At the PET-OMAD-S (machine-learned potential) level, Si3Ge7 (I-4m2, tetragonal) (uniaxially strained by +0.8% along [100]) shows a volume of 21.9 Å³/atom.

At the r²SCAN+SOC level, MgPo (F-43m, cubic) shows a harmonic average of the effective mass of holes over crystal directions of 0.176 m_e.

At the DFT-r2SCAN level, Co7Cu (Fm-3m, cubic) shows a volume of 10.9 Å³/atom.

According to WC, K5AgO2Se (P4/mmm) has a harmonic average of the effective mass of holes over crystal directions of 1.958 m_e, an arithmetic mean of the Voigt and Reuss shear moduli of 13.01 GPa, an E_VRH of 34.03 GPa, an elastic stiffness c11 of 55.08 GPa and an elastic stiffness c12 of 10.22 GPa.

At the SevenNet-l3i5 (machine-learned potential) level, MnPdO4 (P21/c, monoclinic) shows an arithmetic mean of the Voigt and Reuss shear moduli of 56.87 GPa, an E_VRH of 144.2 GPa, a Poisson's ratio (Voigt–Reuss–Hill average) of 0.268, a polycrystalline longitudinal sound velocity of 5.508 km/s, a polycrystalline transverse sound velocity of 3.103 km/s and a Debye temperature (elastic) of 468.5 K.

At the DFT-HSE06 level, LuCoF5 (C2/c, monoclinic) shows a density of 5.405 g/cc, an average distance from each atom to its closest neighbor of 2.046 angstrom, a cell parameter a of 8.914 angstrom, a unit-cell parameter b of 6.667 angstrom, a unit-cell edge length c of 7.445 angstrom and a conventional unit-cell parameter β of 114.0 degrees.

According to rVV10, C16Co2F24S8 (P-1) has a formation enthalpy of -1.07 eV atom⁻¹.

According to DFT-HSE06, Tl2TeO4 (I4/mmm, tetragonal) (remark: doubtful: it includes the strain energy of another functional's geometry) has a formation enthalpy of -0.82 eV atom⁻¹.

At the DFT-r2SCAN level, CaCePd2As2 (Pmma) (-0.8% uniaxial strain along [001]) shows a net spin moment of 0.11 μ_B/atom.

According to DFT-r2SCAN, BaNiSi (P213) has a density of 5.503 g/cc, an average distance from each atom to its closest neighbor of 2.495 angstrom, a cell parameter a of 6.467 angstrom and a ⟨d⟩ from the Ni site to its 3 NNs of 2.310 angstrom.

According to DFT-PBEsol, ScCoZn (Imma, orthorhombic) (biaxial ε_∥ = -1%, (100) plane) has a volume of 14.2 Å³/atom.

At the r²SCAN+rVV10 level, C4H12Br4FeP (F-43m, cubic) (biaxial ε_∥ = -1%, (001) plane) shows a net spin moment of 0.23 μ_B/atom.

At the r²SCAN+rVV10 level, FeIr4Cd3 (P4/mmm) shows a calculated E_gap of 0.00 eV.

At the DFT-PBEsol level, FePt6Ni (P4/mmm, tetragonal) (remark: doubtful) shows a spin polarization ratio near the Fermi energy of -24.23 %.

At the WC level, Rb2VBr5 (I4mm) (remark: doubtful: the average over energy may be far from the value at the Fermi level itself, and can even change the other way) shows a near-Fermi-level density of states (DOS, window half-width ≈ 0.2 eV) of 0.827 states/eV per atom.

According to DFT-r2SCAN, B2 ScZn has a near-Fermi-level density of states (DOS, window half-width ≈ 0.2 eV) of 0.768 states/eV per atom and an avg. Fermi velocity v_F of 4.183 10⁵ m/s.

According to DFT-PBEsol, Pd6Se (R-3m) (+1% uniaxial strain along [1-100]) has a volume of 14.9 Å³/atom.

At the HSEsol+SOC level, KrF2 (P42/mnm, tetragonal) (4 GPa) shows a calculated smallest direct gap of 4.807 eV.

According to DFT-r2SCAN, KHSO3 (P-1, triclinic) (keeping the KHSeO3 lattice) (remark: doubtful) has a harmonic average of the effective mass of holes over crystal directions of 4.173 m_e.

At the DFT-PBEsol level, C40 CrSi2 (uniaxially strained by -2% along [11-20]) shows a strain energy of 6.190 meV atom⁻¹ and a tension-positive uniaxial stress of -8.627 GPa.

At the DFT-PBEsol level, InAl5SbAs5 (Pmm2, orthorhombic) shows a volume of 24.7 Å³/atom.

According to MACE-MPA-0 (machine-learned potential), In4AsSb3 (Pc, monoclinic) has a formation enthalpy of -0.14 eV atom⁻¹.

In experiments on C5H6IN3O2 (P212121) at ambient pressure, the volume is 12.28 Å³/atom (173 K, diffraction). At the r²SCAN+D3(BJ) level, C5H6IN3O2 (P212121, orthorhombic) (0.5 GPa) shows a volume of 11.6 Å³/atom.

At the DFT-PBEsol level, LiMgAsO4 (I-4, tetragonal) shows a volume of 13.2 Å³/atom.